a (0 1 0)-oriented Ti3AlGeSi4 surface [Cmcm, orthorhombic] was studied in DFT (r2SCAN), where its adsorption energy of H by r2SCAN equals -0.10 eV.

Within hybrid DFT (HSE06), Be2GeSiP4 [I-4, tetragonal] is found to have a calculated least direct gap of 1.93 eV.

Within DFT (r2SCAN), the sodium barium bismuth selenide NaBa7Bi3Se3 [R3, rhombohedral] is found to have a calculated least direct gap of 1.26 eV.

YMgSi2Te6 [R3, rhombohedral] was studied in r2SCAN+rVV10, where its density equals 5.02 g/cm³, its cohesive energy equals 3.70 eV/atom and its states at Fermi level equals 0.86 per eV per atom.

TlAlTeO6 [P321, trigonal] was studied in hybrid DFT (HSE06), where its calculated least direct gap equals 2.78 eV and its calculated band gap with spin-orbit coupling equals 2.75 eV.

the W-Mo-Ni-Pd compound WMo2Ni3Pd3 [Ama2, orthorhombic] was studied in DFT (r2SCAN), where its bulk modulus equals 251 GPa.

Hf3Ir2CuInSb2 [Imm2, orthorhombic] was studied in DFT (r2SCAN), where its bulk modulus equals 144 GPa.

IrTaO4 [I41md] was studied in hybrid DFT (HSE06), where its net moment equals 0.00 μB/atom.

Within r2SCANh, Al5Cr2V5O18 [P-1] is found to have a volume of 9.3 Å³/atom.

Within r2SCAN+rVV10, the sodium aluminum telluride Na3AlTe3 [Pnma, orthorhombic] is found to have a net moment of 0.00 μB/atom.

Within r2SCAN+rVV10, SrSn2TeSe2 [P-3m1] is found to have a calculated band gap of 0.89 eV.

Within DFT (r2SCAN), RbNa9Pt14Cu5Au [C2/m, monoclinic] is found to have a density of 11.28 g/cm³, an energy above competing phases of 35 meV/atom, a cohesive energy of 4.08 eV/atom and a states at Fermi level of 0.38 per eV per atom.

Ge7SiO16 [P2] was studied in DFT (r2SCAN), where its shear modulus equals 27 GPa and its Young's modulus equals 56 GPa.

Within r2SCAN+rVV10, the magnesium scandium indium selenide MgScInSe4 [Imma, orthorhombic] is found to have a density of 4.70 g/cm³, an energy above competing phases of 23 meV/atom and a cohesive energy of 4.14 eV/atom.

A (1 1 0)-oriented surface of manganese iron germanide Mn2FeGe [F-43m, cubic] was studied in DFT (r2SCAN), where its surface energy equals 1.49 J/m2.

Within DFT (r2SCAN), a (1 0 0)-oriented ordered RuGe0.5Si0.5 surface [P21, monoclinic] is found to have a work function of 4.58 eV.

Within DFT (r2SCAN), the Nb-Fe-Al compound Nb2FeAl3 [P4332, cubic] is found to have a mean energy of a set of vacancies of 2.47 eV.

Within r2SCAN+rVV10, ZrTiFeNiSb2 [P21/m] is found to have a largest atomic moment of 2.34 μB, a magnetisation of 0.00 T, a size of the spin polarisation at Fermi level of 0.00 % and a lead of parallel spins over the best other order of -5 meV per magnetic atom.

Within DFT (r2SCAN), the Mn-Al compound MnAl2 [C2/c, monoclinic] is found to have a density of 4.27 g/cm³, an energy above competing phases of 32 meV/atom, a cohesive energy of 3.70 eV/atom and a states at Fermi level of 0.34 per eV per atom.

Within r2SCAN+U, the cobalt manganese oxide Co3Mn2O8 [Imm2, orthorhombic] is found to have a shear modulus of 76 GPa and a Young's modulus of 196 GPa.

Within r2SCAN0, matlockite-type neodymium oxychloride is found to have an energy of formation of -3.48 eV/atom. When it is measured, the formation enthalpy is -1000 kJ/mol (powder, average of published experimental values).

Within DFT (r2SCAN), LiCa3SbO6 [R-3c] is found to have an energy of formation of -2.66 eV/atom.

Within DFT (r2SCAN), the Sr-Rh compound Sr2Rh3 [Cmce, orthorhombic] is found to have a density of 7.15 g/cm³, an energy above competing phases of 9 meV/atom, a cohesive energy of 4.23 eV/atom and a states at Fermi level of 0.62 per eV per atom.

Within BEEF-vdW, on RPBE's structures, a (0 0 1)-oriented surface of Hf-Zr-Ru-Pt compound Hf2Zr4Ru5Pt2 [I4/mmm, tetragonal] (slab: large) is found to have an adsorption energy of H by BEEF-vdW of -0.26 eV, an adsorption energy of OH by BEEF-vdW of 0.07 eV and an adsorption energy of H less that of OH by BEEF-vdW of -0.32 eV.

Within DFT (r2SCAN), the silver niobium sulfide Ag2Nb13S24 [P3m1, trigonal] is found to have a density of 4.56 g/cm³, an energy above competing phases of 0 meV/atom, a cohesive energy of 5.31 eV/atom and a states at Fermi level of 0.26 per eV per atom.

Within DFT (r2SCAN), the Fe-Ga-Al compound Fe6Ga2Al [C2/m, monoclinic] is found to have an energy of formation of -0.12 eV/atom.

Sulfur-site phosphorus (P_S) in KYMgCdSe2S2 [R3m, rhombohedral] was studied in r2SCAN, against HSE06's band edges, where its defect's acceptor level, above the valence-band top equals 0.95 eV and its defect's deepest level, from the nearer band edge equals 0.95 eV.

Within DFT (r2SCAN), Sr4ZrTiGe2O12 [P3221] is found to have an energy of formation of -2.98 eV/atom.

KBa3Sr4Ir4Ta4O24 [P-3m1, trigonal] was studied in DFT (r2SCAN) (remark: the magnetic order is undecided), where its largest atomic moment equals 0.18 μB, its magnetisation equals 0.02 T and its lead of parallel spins over the best other order equals 0.0 meV per magnetic atom.

Within HSE06, as a correction to r2SCAN+rVV10, a (0 1 0)-oriented GeSi11C12 surface [Pm, monoclinic] is found to have an ionisation energy by HSE06 of 6.22 eV and an electron affinity by HSE06 of 3.15 eV.

ordered Mg0.5Zn0.5S [Pna21, orthorhombic] was studied in an optimally tuned hybrid with spin-orbit coupling, where its calculated band gap equals 4.97 eV.

The (10-10) surface of Y5Sn3 [P63/mcm] was studied in DFT (r2SCAN) (remark: on the Y side of (10−10), next to Y), where its barrier to splitting gaseous CH4 in r2SCAN equals 0.34 eV, its barrier to splitting adsorbed CH4 in r2SCAN equals 0.57 eV, its transition-state energy for splitting CH4 in r2SCAN equals 0.34 eV and its energy of CH4's fragments side by side in r2SCAN equals -1.48 eV.